{"formula": "CsZnPS₄", "sg": "I4̄, No. 82", "xc": "r2SCAN+rVV10", "volumetric mass density [g/cm^3]": 3.16, "energy above the convex hull of competing phases [meV/atom]": 16}
{"formula": "Li₂BAsO₄", "sg": "Cc, No. 9", "case": "gap: HSE06, wavelength: 589, thickness: 500", "xc": "r2SCAN with independent particles and HSE06's gap, at long wavelengths", "independent-particle refractive index in the long-wavelength limit": 1.61, "independent-particle birefringence Δn in the long-wavelength limit": 0.100}
{"formula": "scheelite-type sodium periodate", "xc": "the Bethe-Salpeter equation for an X-ray absorption spectrum (on r2SCAN's bands)", "X-ray absorption cross section at the first maximum of the oxygen K edge from the Bethe–Salpeter equation [Mb]": 3.174}
{"formula": "InSeCl (indium selenide chloride)", "sg": "Cm, No. 8", "xc": "HSE06+D3", "calculated E_gap [eV]": 2.69}
{"formula": "cubic perovskite CsYbF₃", "sg": "Pm3̄m, No. 221", "xc": "r2SCAN+rVV10", "total magnetic moment per atom [μ_B/atom]": 0.00}
{"formula": "NaPd₃HgS₂", "sg": "R3̄m, No. 166", "xc": "r²SCAN", "volumetric mass density [g/cm^3]": 6.95, "energy above the convex hull of competing phases [meV/atom]": 55, "crystal binding energy relative to isolated atoms [eV per atom]": 3.33, "electronic density of states at the Fermi level N(EF) [per eV per atom]": 0.30}
{"formula": "Hg2AlSBr2", "sg": "P-1", "xc": "HSE06", "calculated E_gap [eV]": 1.93}
{"formula": "AgSbF4", "sg": "C2221", "xc": "DD-r2SCANH with spin-orbit coupling", "DD-r2SCANH minimum direct gap minus fundamental gap [eV]": 0.28}
{"formula": "RbCaH₃ (rubidium calcium hydride)", "sg": "Pm3̄m, No. 221", "case": "start: r²SCAN", "xc": "GW (G0W0 from r2SCAN)", "calculated E_gap [eV]": 6.22}
{"formula": "TlSCN (thallium thiocyanate)", "sg": "R3m, No. 160", "xc": "r²SCAN", "volumetric mass density [g/cm^3]": 3.96, "crystal binding energy relative to isolated atoms [eV per atom]": 4.31, "expt.": "TlSCN (Pbcm): density = 4.95 g/cm³"}
{"formula": "RhBi", "sg": "Pnma, No. 62", "xc": "r²SCAN", "formation energy [eV per atom]": -0.19}
{"formula": "Na₂GeTeO₆", "sg": "P3̄1c, No. 163", "xc": "r²SCAN", "cell volume per atom [Å^3/atom]": 12.0, "expt.": "volume = 11.96 Å³/atom (diffraction)"}
{"formula": "ScS (scandium monosulfide)", "sg": "P6₃/mmc, No. 194", "xc": "anisotropic Eliashberg theory in PBEsol", "anisotropic Eliashberg Tc [K]": 0.1, "expt.": "ScS (Fm-3m): superconducting temperature = 4.8 K (by specific heat, on a polycrystal)"}
{"formula": "BiI₃ (bismuth triiodide)", "sg": "Pnma, No. 62", "xc": "HSE06", "calculated smallest direct gap [eV]": 2.55, "expt.": "BiI3 (R-3): smallest direct gap = 1.96 eV (single crystal, spectroscopic ellipsometry)"}
{"formula": "SrRh3Ga2", "sg": "P6/mmm", "xc": "r²SCAN", "total magnetic moment per atom [μ_B/atom]": 0.00}
{"formula": "CsCrH₃", "sg": "I4/mcm, No. 140", "xc": "r2SCAN+rVV10", "cell volume per atom [Å^3/atom]": 15.9}
{"formula": "vacancy-ordered double perovskite cesium tellurium iodide", "xc": "a fit to the RPA's screening (on r2SCAN's bands)", "inverse screening length [Å⁻¹]": 1.10}
{"formula": "CsKMg2F6", "sg": "P4/mmm", "xc": "r2SCAN, at 300 K with vibrations", "equilibrium volume at room temperature (r2SCAN + phonons) [Å^3/atom]": 14.01}
{"formula": "LiBe₂F₅", "sg": "C2, No. 5", "xc": "r2SCAN+rVV10", "volumetric mass density [g/cm^3]": 2.39, "crystal binding energy relative to isolated atoms [eV per atom]": 5.11}
{"formula": "InGeSe3", "sg": "R-3", "xc": "HSE06", "calculated smallest direct gap [eV]": 1.82}
{"formula": "LaIr2Si2", "sg": "I4/mmm", "xc": "r²SCAN", "electrical resistivity of a square nanowire 8 nm wide at room temperature (r2SCAN) [uOhm cm]": 17.2}
{"formula": "Sn₂TaF₉", "sg": "P3̄m1, No. 164", "xc": "HSE06", "calculated smallest direct gap [eV]": 5.52, "calculated energy gap including spin-orbit interaction [eV]": 5.43, "volumetric mass density [g/cm^3]": 4.24, "energy above the convex hull of competing phases [meV/atom]": -25}
{"formula": "TaMoTe₂", "sg": "P6̄, No. 174", "xc": "r2SCAN+rVV10", "cell volume per atom [Å^3/atom]": 27.7}
{"formula": "HgI₄", "sg": "C2/c, No. 15", "case": "spin-paired calculation", "xc": "r2SCAN+rVV10", "cell volume per atom [Å^3/atom]": 42.0}
{"formula": "BaGa2O4", "sg": "I-4", "xc": "PBEsol", "volumetric mass density [g/cm^3]": 4.97}
{"formula": "LiScSn2", "sg": "P4/mmm", "xc": "r²SCAN", "intrinsic resistivity at 300 K [uOhm cm]": 22.6}
{"formula": "Na2HgSiS4", "sg": "I-4", "xc": "r²SCAN", "formation energy [eV per atom]": -0.93}
{"formula": "RbIBr₂ (rubidium dibromoiodide)", "sg": "C2/m, No. 12", "xc": "r2SCAN+rVV10", "total magnetic moment per atom [μ_B/atom]": 0.00}
{"formula": "RuO4", "sg": "I-43m", "case": "no spin", "xc": "r2SCAN+rVV10", "volumetric mass density [g/cm^3]": 3.34, "crystal binding energy relative to isolated atoms [eV per atom]": 4.28, "expt.": "RuO4 (orthorhombic): density = 3.29 g/cm³ (294 K)"}
{"formula": "(C₄H₅O₂N₃)(NH₃)", "sg": "P1, No. 1", "xc": "the Bethe-Salpeter equation (on r2SCAN's bands)", "BSE binding energy of the lowest singlet exciton [eV]": 1.644, "splitting between the lowest singlet and the lowest bright exciton [meV]": 0.000, "total oscillator strength per unit volume of the lowest-energy bright exciton [per nm³]": 1.00, "polarization-maximized oscillator strength of the lowest bright excitonic transition [per nm³]": 3.0, "lowest-exciton singlet-triplet energy gap ΔEST [meV]": 1547.3}
{"formula": "La₂PtGeI₂", "sg": "P3m1, No. 156", "xc": "r2SCAN+D4", "volumetric mass density [g/cm^3]": 6.77, "energy above the convex hull of competing phases [meV/atom]": -85}
{"formula": "Li2HgSnSe4", "sg": "I-42m", "xc": "r²SCAN", "Eg^dir (r2SCAN starting bands) [eV]": 1.29, "expt.": "Li2HgSnSe4 (Pmn21): band gap = 1.93 eV (single crystal)"}